Simulation summary

1. rock-salt PbTe (Fm-3m): GGA-PBE volume per atom 35 A^3/atom [observed: volume = 33.61 Å³/atom (298 K, diffraction)]
2. Fe2SbTe (P-6m2): GGA-PBEsol D(E) averaged from about 0.2 eV below to about 0.2 eV above EF 0.776 states/eV per atom, mean Fermi speed 3.399 10⁵ m/s, spin polarisation of the electronic states near the Fermi level -20.31 %, Voigt–Reuss–Hill shear modulus 70.83 GPa, VRH-averaged elastic modulus E 178.3 GPa, c11 192.4 GPa